Computed values

Calculations on KRbSb2Zn2 (P-3m1) with WC yield a theoretical band gap of 0.55 eV.

Calculations on Cu2SiTe3 (Cmc21) with LDA yield a theoretical band gap of 0.19 eV.

Calculations on gamma-germanium nitride (+3% uniaxial deformation along [111], cell otherwise fixed) with r2SCAN yield a theoretical band gap of 2.12 eV.

With DD-RSH-CAM, we obtain for HgMoO4 (C2/c) a theoretical band gap of 4.52 eV.

With evGW@r2SCAN, we obtain for ClHfS2Tl (P21/m) a theoretical band gap of 3.01 eV.

With HSE06, we obtain for Ca2ZnNi2 (Immm) a theoretical band gap of 0.00 eV.

With HSEsol, we obtain for Al5As2BiP2 (R3m) (biaxial ε_∥ = -1.5%, (0001) plane) a theoretical band gap of 0.00 eV.

Calculations on AsIn3P2 (P3m1) with r2SCAN yield a theoretical band gap of 0.61 eV.

Calculations on AgAl2Cu5 (P4/mmm) with HISS+SOC yield a theoretical band gap of 0.00 eV.

With r2SCAN, we obtain for AlSc3 (Pm-3m) a theoretical band gap of 0.00 eV.

With GLLB-SC, we obtain for Ag2Ga2S3Te (C2) (+3% biaxial strain in the (001) plane, other dimensions held) a theoretical band gap of 1.61 eV.

With r2SCAN+D3(BJ), we obtain for AgGaSTe (I212121) a theoretical band gap of 1.05 eV.

Calculations on β-LiO2Rh with DD-r2SCANH yield a theoretical band gap of 3.32 eV.

Calculations on AcTe6Tl3Y2 (C2/m) with r2SCAN yield a theoretical band gap of 1.18 eV.

Calculations on Ba2O3Zn (Immm) with M06-HF yield a theoretical band gap of 8.22 eV.

Calculations on GaRh7 (Fm-3m) (+2.4% uniaxial deformation along [001], cell otherwise fixed) with LDA yield a theoretical band gap of 0.00 eV.

With DD-r2SCANH, we obtain for Bi4Cl3ISe4 (Cm) a theoretical band gap of 2.03 eV.

With DD-RSH-CAM, we obtain for Ca3S3SrTe (Amm2) a theoretical band gap of 3.19 eV.

In experiments on SiC (4H, P63mc), the band gap is 3.2 eV (indirect). Calculations on silicon carbide (SiC) (C2/m) with r2SCAN+SOC yield a theoretical band gap of 0.56 eV.

Calculations on AlBGa2Sb4 (P-42m) with PBEsol (remark: doubtful: the gap is so narrow that the bands may be crossed or inverted) yield a theoretical band gap of 0.03 eV.

With DD-r2SCANH, we obtain for Cd3MgTe4 (P-43m) a theoretical band gap of 2.33 eV.

With HSE06, we obtain for NaAgAl2S4 (I-4) (+2% biaxial strain in the (001) plane) a theoretical band gap of 3.47 eV.

Calculations on Ca2MnI6 (P-31m) with HISS yield a theoretical band gap of 4.63 eV.

Calculations on KTlO2 (P63/mmc) with B1WC yield a theoretical band gap of 2.05 eV.

Calculations on In12Mn (Im-3) with HSE06 yield a theoretical band gap of 0.00 eV.

With r2SCANh, we obtain for carbonyl sulfide (COS) (R3m) (under 1.5 GPa pressure) a theoretical band gap of 5.73 eV.

In the lab, BaZr0.5Sn0.5O3 (alloy, Pm-3m) shows a band gap of 4.2 eV (UV-vis diffuse reflectance at room temperature). With DD-PBE0, we obtain for Ba2O6SnZr (Fm-3m) a theoretical band gap of 6.45 eV.

With DD-RSH-CAM, we obtain for AgAl2C2Cl8CuO2 (P1) a theoretical band gap of 8.36 eV.

Experimentally, BN (P63/mmc) has a band gap of 6.1 eV (h-BN). Calculations on h-boron nitride with RS-DDH yield a theoretical band gap of 6.32 eV.

With HSE06, we obtain for AlGa2N5Sc2 (R3m) a theoretical band gap of 1.84 eV.

Calculations on Al2NP (Pmn21) (biaxial ε_∥ = +1.5%, (001) plane) with r2SCAN0 yield a theoretical band gap of 1.98 eV.

Calculations on InNiPd (P4/nmm) (lattice parameters set to PdNiGe values) with LDA yield a theoretical band gap of 0.00 eV.